First-principles data

Compound & Symmetry & Case & Method & Remark & Result & measured \\
\hline
Sc2ZnGeN4 & I-4 & +0.8% biaxial strain in the (110) plane & HISS & - & theoretical E$_g$ (direct) 4.697 eV & - \\
SrSiO$_3$ & Pm-3m, #221 & - & HSE06 & - & theoretical E$_g$ (direct) 5.454 eV & - \\
AlInO$_2$ & I4mm, #107 & +2% strain along the [110] axis, no transverse cell relaxation & LDA & - & theoretical E$_g$ (direct) 2.155 eV & - \\
Al$_3$As$_2$Sb & Imm2, #44 & biaxial ε$_∥$ = +1.5%, (010) plane & PBEsol+D3 & - & theoretical E$_g$ (direct) 1.125 eV & - \\
RbAu & P-6m2, #187 & same cell size and shape as CsAu & MS1 & - & theoretical E$_g$ (direct) 2.546 eV & - \\
Al3GaO6 & Pc & - & HSE06 & - & theoretical E$_g$ (direct) 6.382 eV & Al3GaO6 (alloy, R-3c): band gap = 7.88 eV (film, XPS energy-loss onset) \\
zinc-blende CdSe & F-43m & +1.2% biaxial strain in the (110) plane & PBEsol & - & theoretical E$_g$ (direct) 0.354 eV & unstrained CdSe (zincblende, F-43m): band gap = 1.67 eV \\
InAl$_2$N$_3$ & P-3m1, #164 & under uniaxial strain of +1% in the [1-100] direction & HSE06 & - & theoretical E$_g$ (direct) 4.147 eV & - \\
GaBAsSb & Cc, #9 & - & LDA & - & theoretical E$_g$ (direct) 0.373 eV & - \\
CuBS$_2$ & P2$_1$, #4 & - & evGW0@PBEsol & - & theoretical E$_g$ (direct) 1.657 eV & CuBS2 (I-42d): band gap = 3.61 eV (powder, UV-Vis diffuse reflectance) \\
ZrHfS$_3$Se & P3m1, #156 & - & DD-r²SCANH & - & theoretical E$_g$ (direct) 2.014 eV & - \\
B2PSb & R3m & - & GW (G0W0 from HSE06) & - & theoretical E$_g$ (direct) 2.396 eV & - \\
InPS$_4$ & I222, #23 & - & HSE06+D3 & doubtful: it relaxed to a cell whose proportions differ from the given one's by over 8% & theoretical E$_g$ (direct) 3.607 eV & InPS4 (I-4): band gap = 3.44 eV \\
Al$_4$PAs$_3$ & R3m, #160 & biaxial ε$_∥$ = +1%, (0001) plane & r2SCAN & - & theoretical E$_g$ (direct) 2.442 eV & - \\
CaBr$_3$ & P-1, #2 & - & LDA & - & theoretical E$_g$ (direct) 2.082 eV & - \\
CuAgB$_2$S$_2$Se$_2$ & C2, #5 & biaxial ε$_∥$ = -0.8%, (010) plane & HSE06 & - & theoretical E$_g$ (direct) 2.872 eV & - \\
SnS & Cmc2$_1$, #36 & P = 4 GPa & HSE06 & - & theoretical E$_g$ (direct) 1.034 eV & SnS (orthorhombic layered, Pnma) at ambient pressure: smallest direct gap = 1.33 eV (single crystal, 300 K, spectroscopic ellipsometry) \\
27R-SiC & - & under uniaxial strain of -3% in the [1-100] direction & r²SCAN0 & - & theoretical E$_g$ (direct) 5.192 eV & unstrained SiC (cubic, F-43m): smallest direct gap = 6.0 eV (300 K) \\
Cu$_2$CdSiS$_4$ & I-42m, #121 & - & LDA & - & theoretical E$_g$ (direct) 1.117 eV & Cu2CdSiS4 (orthorhombic, Pmn21): band gap = 2.45 eV \\
half-Heusler LiMgBi & - & - & PBE0@PBE & - & theoretical E$_g$ (direct) 1.761 eV & band gap = 0.4 eV (antifluorite type) \\
ZrSn$_3$O$_8$ & Pmmm, #47 & - & HSE06 & - & theoretical E$_g$ (direct) 3.325 eV & - \\
BaCaO2 & P63/mmc & - & HISS & - & theoretical E$_g$ (direct) 5.257 eV; orientationally averaged effective hole mass (harmonic average) 0.847 m₀; G$_{Hill}$ 51.68 GPa; E$_{VRH}$ 131.4 GPa; C$_{11}$ 162.4 GPa; C$_{12}$ 68.88 GPa & - \\
MgTe & P-3m1 & - & DD-RSH-CAM & - & theoretical E$_g$ (direct) 3.052 eV & MgTe (F-43m): band gap = 3.6 eV \\
Hf4TiS6Se4 & P3m1 & +1% uniaxial strain along [1-100], other dimensions held & HSE06+D3(BJ) & - & theoretical E$_g$ (direct) 0.956 eV; elastic strain energy 0.996 meV per atom; axial stress under uniaxial loading (tensile positive) 1.455 GPa & - \\
Sn$_3$Ge$_2$S$_{10}$ & P-3m1, #164 & biaxial ε$_∥$ = -1.6%, (0001) plane & HSE06 & - & theoretical E$_g$ (direct) 1.841 eV & - \\
Cs$_4$Rb$_2$PAs & P-6m2, #187 & - & HSE06 & - & theoretical E$_g$ (direct) 0.740 eV & - \\
FeGa3 & P42/mnm & - & HISS & - & theoretical E$_g$ (direct) 1.647 eV & - \\
Mg$_2$Cd$_2$Hg$_2$TeS$_5$ & C2, #5 & - & LAK & - & theoretical E$_g$ (direct) 1.328 eV & - \\
KRb3Ag4Se4 & I4mm & - & HSE06 & - & theoretical E$_g$ (direct) 1.388 eV & - \\
CdZn$_3$S$_4$ & R3m, #160 & - & RS-DDH & - & theoretical E$_g$ (direct) 2.898 eV & Cd0.25Zn0.75S (alloy, P63mc): band gap = 3.2 eV (film, optical absorption) \\
Ba$_2$Mg$_2$As$_2$O & I4/mmm, #139 & - & AK13 & - & theoretical E$_g$ (direct) 1.439 eV & - \\
Ba$_3$As$_2$O$_8$ & R-3m, #166 & same cell size and shape as Ba$_3$Ta$_2$O$_8$ & r²SCAN+D3(BJ)-ATM & - & theoretical E$_g$ (direct) 4.893 eV & - \\